Computed values

Calculations on Al₂PSb in Cm with GGA-PBEsol yield a shear modulus (Hill average) of 35.16 GPa and a Young's modulus (Hill average) of 89.48 GPa.

Calculations on K3RbNi2O4 in Amm2 with SevenNet-0+D3(BJ) (machine-learned potential) yield a shear modulus (Hill average) of 13.78 GPa, a Young's modulus (Hill average) of 35.78 GPa, a highest zone-centre vibration of the computed cell of 835.5 cm⁻¹, an energy of mixing from Rb2NiO2 and K2NiO2 in the I4/mmm structure of 5.146 meV/atom, a Poisson's ratio (Hill average) of 0.298 and a longitudinal speed of sound in a polycrystal of 3.920 km/s.

With PET-MAD-S 1.6 (machine-learned potential), we obtain for HfZr5CN5 in Cm a shear modulus (Hill average) of 141.9 GPa, a Young's modulus (Hill average) of 347.2 GPa, a highest zone-centre vibration of the computed cell of 583.9 cm⁻¹, an energy of mixing from Hf6CN5 and Zr6CN5 in the C2/m structure of -6.908 meV/atom, a Poisson's ratio (Hill average) of 0.224 and a longitudinal speed of sound in a polycrystal of 7.010 km/s.

In the lab, AlSb (F-43m) shows a shear modulus of 33 GPa (polycrystal, 298 K), a Young's modulus of 83 GPa (polycrystal, 298 K), a C11 of 89.39 GPa (sphalerite, 300 K, ultrasonic wave propagation), a C12 of 43.4 GPa (single crystal, 300 K) and a C44 of 41.55 GPa (sphalerite, 300 K, ultrasonic wave propagation). With r²SCAN, we obtain for B3 AlSb a shear modulus (Hill average) of 32.29 GPa, a Young's modulus (Hill average) of 81.25 GPa, an elastic constant C11 of 86.11 GPa, an elastic constant C12 of 40.90 GPa and an elastic constant C44 of 41.01 GPa.

With SevenNet-l3i5 (machine-learned potential), we obtain for Al₆As₅P in P31m a shear modulus (Hill average) of 32.24 GPa, a Young's modulus (Hill average) of 83.75 GPa, a highest zone-centre vibration of the computed cell of 395.4 cm⁻¹ and an energy of mixing from AlP and AlAs in the P63mc structure of -0.638 meV/atom.

Calculations on InGaNAs in Pmc2₁ with PET-OMat-S (machine-learned potential) yield a shear modulus (Hill average) of 30.91 GPa, a Young's modulus (Hill average) of 81.91 GPa, a highest zone-centre vibration of the computed cell of 464.5 cm⁻¹, an energy of mixing from In2NAs and Ga2NAs in the Pmc21 structure of 65.8 meV/atom, a Poisson's ratio (Hill average) of 0.325 and a Vickers hardness (empirical estimate) of 4.667 GPa.

With GGA-PBE, we obtain for thortveitite-type Cd₂V₂O₇ a shear modulus (Hill average) of 26.32 GPa, a Young's modulus (Hill average) of 71.34 GPa, a Poisson's ratio (Hill average) of 0.355, a longitudinal speed of sound in a polycrystal of 5.090 km/s, a transverse speed of sound in a polycrystal of 2.412 km/s and an elastic Debye temperature of 330.3 K.

Calculations on SnSi₂CGe₂ in P3m1 with PET-MAD-S 1.6 (machine-learned potential) yield a shear modulus (Hill average) of 54.54 GPa, a Young's modulus (Hill average) of 135.2 GPa, an elastic constant C11 of 167.0 GPa, an elastic constant C12 of 51.70 GPa, an elastic constant C13 of 37.78 GPa and an elastic constant C33 of 190.0 GPa.

With MACE-MPA-0 (machine-learned potential), we obtain for Mg₂SnGeO₆ in R3 a shear modulus (Hill average) of 85.04 GPa, a Young's modulus (Hill average) of 216.2 GPa, a highest zone-centre vibration of the computed cell of 638.4 cm⁻¹, an energy of mixing from MgGeO3 and MgSnO3 in the R32 structure of 4.943 meV/atom, a Poisson's ratio (Hill average) of 0.271 and a longitudinal speed of sound in a polycrystal of 7.246 km/s.

With Stillinger-Weber (force field), we obtain for Cd₄SeS₃ in P-43m a shear modulus (Hill average) of 38.66 GPa, a Young's modulus (Hill average) of 95.21 GPa and an energy of mixing from CdS and CdSe in the F-43m structure of 4.061 meV/atom.

In experiments on HfN (Fm-3m), the shear modulus is 141 GPa (isotropic average), the Young's modulus is 420 GPa (ceramic, 298 K, stoichiometric, porosity unknown), the C11 is 679 GPa (295 K, neutron scattering), the C12 is 119 GPa (295 K, neutron scattering), the C44 is 150 GPa (295 K, neutron scattering) and the Poisson's ratio is 0.25 (cubic). Calculations on rock-salt HfN in Fm-3m with PET-OMat-S (machine-learned potential) yield a shear modulus (Hill average) of 135.1 GPa, a Young's modulus (Hill average) of 344.3 GPa, an elastic constant C11 of 521.8 GPa, an elastic constant C12 of 120.9 GPa, an elastic constant C44 of 103.2 GPa and a Poisson's ratio (Hill average) of 0.275.

With MACE-MPA-0 (machine-learned potential), we obtain for BaAgNiP₂ in I-4m2 (remark: doubtful: it relaxed to a cell whose proportions differ from the given one's by over 8%) a shear modulus (Hill average) of 24.56 GPa, a Young's modulus (Hill average) of 65.25 GPa, an elastic constant C11 of 115.9 GPa, an elastic constant C12 of 34.23 GPa, an elastic constant C13 of 49.95 GPa and an elastic constant C33 of 76.20 GPa.

With MACE-MPA-0 (machine-learned potential), we obtain for La₂CdSi in Amm2 a shear modulus (Hill average) of 21.62 GPa, a Young's modulus (Hill average) of 55.88 GPa, a Poisson's ratio (Hill average) of 0.292, a longitudinal speed of sound in a polycrystal of 3.506 km/s, a transverse speed of sound in a polycrystal of 1.899 km/s and an elastic Debye temperature of 205.4 K.